First-principles data

[r²SCAN] NbMnIn [P63/mmc]: mean atomic volume = 18 Å^3/atom
[r2SCAN+SOC] Mg5Ir6Al [Immm]: mean atomic volume = 14 Å^3/atom
[PET-MAD-S 1.6 (machine-learned potential)] TiNbZn4 [F-43m], -3% isotropic strain within the (001) plane: mean atomic volume = 14 Å^3/atom
[rVV10] SrPtI6 [R-3m]: mean atomic volume = 43 Å^3/atom
[vdW-DF3-opt2] BaTa4O6 [P4/mmm]: mean atomic volume = 13 Å^3/atom
[r²SCAN] Cd4GeTe5 [R-3m]: mean atomic volume = 28 Å^3/atom
[PET-OMat-S (machine-learned potential)] Pb3SeTe2 [I4/mmm], at 3 GPa: mean atomic volume = 32 Å^3/atom
[SevenNet-l3i5 (machine-learned potential)] Ba2TbSbO6 [Fm-3m]: mean atomic volume = 16 Å^3/atom [measured: volume = 15.09 Å³/atom (diffraction)]
[rev-vdW-DF2] ZrPt2S6 [C2/m], ε_[010] = -0.5%, uniaxial: mean atomic volume = 20 Å^3/atom
[PET-OMat-S (machine-learned potential)] Fe5Ni6Ge [Immm]: mean atomic volume = 11 Å^3/atom
[GGA-PBEsol] Ru3Ir [P3m1]: mean atomic volume = 14 Å^3/atom
[GGA-PBEsol] NiCo3Si8 [Cmmm], -1.6% isotropic strain within the (001) plane: mean atomic volume = 12 Å^3/atom
[r²SCAN] Pd3Al [Pm-3m]: mean atomic volume = 15 Å^3/atom
[r²SCAN] HfNiSi3 [P2/m]: mean atomic volume = 15 Å^3/atom
[PET-MAD-S 1.6 (machine-learned potential)] SnNb2O6 [C2/c]: mean atomic volume = 13 Å^3/atom [measured: volume = 12.87 Å³/atom (diffraction)]
[PET-OMat-S (machine-learned potential)] Rb2GeBr2I2 [I4/mmm], -1% isotropic strain within the (001) plane: mean atomic volume = 41 Å^3/atom